TiRuPtAl intermetallic in F4̄3m, cubic by MS2 → mean density of states in a window of roughly ±0.2 eV centred on E_F 0.926 states/eV per atom, avg. Fermi velocity v_F 2.507 10⁵ m/s
HfTiSe₂Te₂ in P3m1, trigonal, (0001)-plane biaxial strain: +1% by r²SCAN-L → calculated band gap 0.00 eV
InNiSn intermetallic in F4̄3m, cubic by r²SCAN → C44 42.15 GPa, Hill-averaged Poisson ratio 0.298, polycrystalline longitudinal elastic wave velocity v_l 4.349 km s⁻¹, transverse sound velocity v_t of the polycrystalline aggregate 2.331 km s⁻¹, θ_D^el 287.5 K
Cs2PdF6 in P-3m1, at 5 GPa by TPSSh → calculated band gap 3.66 eV
MoPt₂Cu intermetallic in Pmmm, orthorhombic by PBEsol+DMFT → largest paramagnetic-state d-shell local moment at long times 0.210 Bohr magnetons, max. d-shell μ_inst 1.798 Bohr magnetons, quasiparticle mass renormalisation 1.108
FeGa₂ intermetallic in Pmmm, orthorhombic by HSE06 → bulk modulus 74 GPa
HZnOF in Pnma, orthorhombic, applied [100]–[010] shear of +1.5% by HSE06 → min. optical phonon freq. at Γ (imag. as negative) 67.33 1/cm
Pb₂SeTe in R3̄m, rhombohedral by HSE06 → calculated smallest direct gap 0.894 eV [experimental value: PbSe0.5Te0.5 (alloy, Fm-3m): band gap = 0.3 eV (300 K, optical gap)]
MgLa₂HfO₆ (magnesium lanthanum hafnium oxide) in R3, rhombohedral by PBEsol (remark: without LO-TO splitting) → highest phonon wavenumber at q = 0 (without LO–TO splitting) 703 1/cm
Au5Al in Cmmm by EAM (force field) → min. optical phonon freq. at Γ (imag. as negative) 67.56 1/cm
MgSe₂ (magnesium selenide) in R3̄m, rhombohedral, (0001)-plane biaxial strain: +3.6% by r²SCAN → volume per atom 26.3 Å3/atom
Hf₅Hg intermetallic in P4/mmm, tetragonal by LDA → mean density of states in a window of roughly ±0.2 eV centred on E_F 1.107 states/eV per atom
CaSn₂Se₃ (calcium tin selenide) in P3̄m1, trigonal by PBEsol → formation energy -0.94 eV atom⁻¹
GeSi₂C₂Sn in I4̄m2, tetragonal by PET-OMat-S (machine-learned potential) → min. optical phonon freq. at Γ (imag. as negative) 129.1 1/cm
Ti₃AuN (titanium gold nitride) in Pm3̄m, cubic, (001)-plane biaxial strain: +1% by MS1 → volume per atom 14.1 Å3/atom
KInMoWO₈ in P3m1, trigonal by PET-OMat-S (machine-learned potential) → volume per atom 18.9 Å3/atom